Simulation summary

Within AM05, K₃BO₃ (space group P6₃/m, hexagonal) is found to have a calculated band gap of 1.68 eV.
Within vdW-DF-C09, tin germanide (Sn₃Ge₅) (space group P4̄m2, tetragonal) (+1.5% isotropic strain within the (110) plane) is found to have a calculated band gap of 0.00 eV.
Within HSE06, the Lu-Ga-Al compound LuGa₃Al₂ (space group P3̄m1, trigonal) is found to have a calculated band gap of 0.00 eV.
Within r2SCANh, Ge8S3SeTe4 (space group R-3m) is found to have a calculated band gap of 0.58 eV.
Within HISS, NiO2F2 (space group P-1) (-2.4% uniaxial strain along [010]) is found to have a calculated band gap of 2.65 eV.
Within N12-SX, hexagonal HgO is found to have a calculated band gap of 2.73 eV. In experiments on HgO (Pnma), the band gap is 2.19 eV (powder, photoconductivity).
the Nb-Ta compound Nb₂Ta (space group C2/m, monoclinic) (uniaxially strained by +1.5% along [100]) was studied in HSE06, where its calculated band gap equals 0.00 eV.
Within r2SCAN0, indium gallium zinc oxide (InGaZnO₄) (space group R3m, rhombohedral) (-2% isotropic strain within the (0001) plane) is found to have a calculated band gap of 4.04 eV. In the lab, unstrained InGaZnO4 (R-3m) shows a band gap of 3.27 eV (powder, optical gap).
Within HSE06, the Ca-Mg-Ag-La compound CaMgAgLa (space group F4̄3m, cubic) is found to have a calculated band gap of 0.00 eV.
Within HSE06, magnesium hafnium nitride (MgHfN₂) (space group I4₁/amd, tetragonal) is found to have a calculated band gap of 1.79 eV.
Within HSE06, Be₂SSe (space group P4̄m2, tetragonal) (ε = +1.6% along [110], all other strain components zero) is found to have a calculated band gap of 3.46 eV.
Within HSE03, Ga₆N₂P₃As (space group P3m1, trigonal) is found to have a calculated band gap of 0.00 eV.
LaCu4In (space group F-43m) (+1% biaxial strain in the (001) plane) was studied in PBEsol, where its calculated band gap equals 0.00 eV.
scandium copper selenide (ScCuSe₂) (space group Pnma, orthorhombic) was studied in PBEsol, where its calculated band gap equals 0.72 eV.
Within HSE06, GeCu₃ (space group P6₃/mmc, hexagonal) is found to have a calculated band gap of 0.00 eV.
Within vdW-DF-cx, Si₄As₇N (space group R3, rhombohedral) is found to have a calculated band gap of 0.00 eV.